DFT results

When intermetallic PtAuGa2 [No. 164] is calculated with MS-PBEl (remark: doubtful: it includes the strain energy of another functional's geometry), the formation energy from the elements is -0.48 eV atom⁻¹.

When intermetallic Mg2LaPd [No. 63] is calculated with PBEsol, the formation energy from the elements is -0.51 eV atom⁻¹.

We ran HSE06 on NbPtGe [P-6m2] (remark: doubtful: it includes the strain energy of another functional's geometry) and found that its formation energy from the elements is -0.60 eV atom⁻¹.

When intermetallic Co7Ni2Cu [No. 156] is calculated with PBEsol, the formation energy from the elements is 0.02 eV atom⁻¹.

When intermetallic V6Fe7 [No. 166] is calculated with r²SCAN (remark: doubtful), the formation energy from the elements is 0.02 eV atom⁻¹.

When Sn2TaSe6 [R-3] is calculated with rev-vdW-DF2, the formation energy from the elements is -0.47 eV atom⁻¹.

We ran PBEsol on the zirconium telluride ZrTe2 [No. 12] and found that its formation energy from the elements is -0.89 eV atom⁻¹. In the lab, ZrTe2 (P-3m1) shows a formation enthalpy of -294.1 kJ/mol (powder, 298.15 K, fluorine combustion calorimetry).

We ran HSE06 on FeCo4Pt [P6/mmm] (remark: doubtful: it includes the strain energy of another functional's geometry) and found that its formation energy from the elements is -0.19 eV atom⁻¹.

We ran PET-MAD-S 1.6 (machine-learned potential) on the tantalum vanadium nitride Ta2VN3 [No. 155] and found that its formation energy from the elements is -1.37 eV atom⁻¹.

When intermetallic Ti2Pd2Sn [No. 166] is calculated with MACE-MPA-0 (machine-learned potential), the formation energy from the elements is -0.53 eV atom⁻¹.

We ran PET-MAD-S 1.6 (machine-learned potential) on GeSi8C [R3m] and found that its formation energy from the elements is 0.20 eV atom⁻¹.

We ran PBEsol on Al2AgCuS2Te2 [No. 1] and found that its formation energy from the elements is -0.51 eV atom⁻¹.